Simulation summary

Q: What does DFT (r2SCAN) give for a neutral Ir vacancy defect in FeIr3 [Pm-3m]?
A: The change in net magnetic moment per vacancy is 0.43 Bohr magnetons.

Q: What does a Pourbaix diagram (r2SCAN, with tabulated energies of ions and oxides) give for SrCu2O4 [I41/a] (pH: 7)?
A: The aqueous decomposition free energy ΔG_pbx at 0 V and pH 7 is 0.80 eV per atom, the atomic fraction lost to dissolution or gas evolution at pH 7 and 0 V (excluding O and H) is 33 % and the volume of O-bearing solid corrosion products normalized to the volume of material consumed (pH 7, 0 V) is 0.0.